Calculated properties

| Formula | Space group | System | Method | Result | observed |
|---|---|---|---|---|---|
| SrSnWO6 | P312 | - | PBE0-1/3 | theoretical minimum direct band gap 5.838 eV; shear modulus (VRH average) 44.50 GPa; Hill-averaged Young's modulus 116.2 GPa; elastic stiffness constant C11 233.4 GPa; elastic stiffness constant C12 120.8 GPa; elastic stiffness constant C13 51.70 GPa | - |
| trigonal Ca2SrTe3 | P-3m1, #164 | - | r²SCAN | theoretical minimum direct band gap 2.951 eV | - |
| rhombohedral AlScO3 | R-3c, #167 | - | r²SCAN+D3(BJ)-ATM | theoretical minimum direct band gap 4.521 eV | - |
| orthorhombic Be2SbN3 | Cmc21, #36 | with the lattice vectors of Be2PN3 | GW (G₀W₀@r²SCAN) | theoretical minimum direct band gap 4.111 eV | - |
| cubic In2BaO4 | Fd-3m, #227 | at 4.5 GPa | mTASK | theoretical minimum direct band gap 3.913 eV | In2BaO4 (monoclinic, P21/c) at ambient pressure: band gap = 2.8 eV (powder, diffuse reflectance) |
| tetragonal AgSr2LiO4 | P4/mmm, #123 | under uniaxial strain of -3% in the [001] direction | r²SCAN | theoretical minimum direct band gap 1.046 eV | - |
| GaN | R3m | - | PBE0+SOC | theoretical minimum direct band gap 3.765 eV | GaN (P63mc): band gap = 3.4 eV (bulk) |
| trigonal Zr2HfBa3O9 | P-3m1, #164 | sheared by +2.25% between the [0001] and [11-20] axes | SCAN0 | theoretical minimum direct band gap 6.103 eV | - |
| monoclinic Ga2SeTe2 | Cc, #9 | -1.5% biaxial (010) strain at constant perpendicular cell length | r²SCAN+D3(BJ)-ATM | theoretical minimum direct band gap 1.436 eV | unstrained Ga2SeTe2 (defect zincblende, vacancies without long-range order, F-43m): band gap = 1.27 eV (optical transmission and reflectance) |
| trigonal Zn2CaP2 | P-3m1, #164 | under uniaxial strain of +3% in the [11-20] direction | GGA-PBEsol | theoretical minimum direct band gap 0.778 eV | - |
| orthorhombic Na2KRbSeS | Imm2, #44 | - | GGA-PBEsol | theoretical minimum direct band gap 2.203 eV | - |
| Mg2CdZnO4 | Amm2 | - | DFT-LDA | theoretical minimum direct band gap 1.328 eV | - |
| cubic Al6GaBN8 | F-43m, #216 | at 1.5 GPa | WC | theoretical minimum direct band gap 3.145 eV | - |
| monoclinic Cd2Mg2STe3 | Cm, #8 | (001) plane strained biaxially by -2.4% | DD-r²SCANH | theoretical minimum direct band gap 2.534 eV | - |
| FeSi2 | P42/mnm | - | evGW0@r²SCAN | theoretical minimum direct band gap 1.003 eV | FeSi2 (β, Cmce): smallest direct gap = 0.85 eV |
| tetragonal LiCsS | P4/nmm, #129 | - | AM05 | theoretical minimum direct band gap 2.767 eV | - |